At the DFT-LDA level, cubic Ni (No. 227) (remark: doubtful) shows a magnetic moment per atom of 0.3 μ_B/atom. Experiment gives Ni (Fm-3m) a saturation moment per atom of 0.616 μB.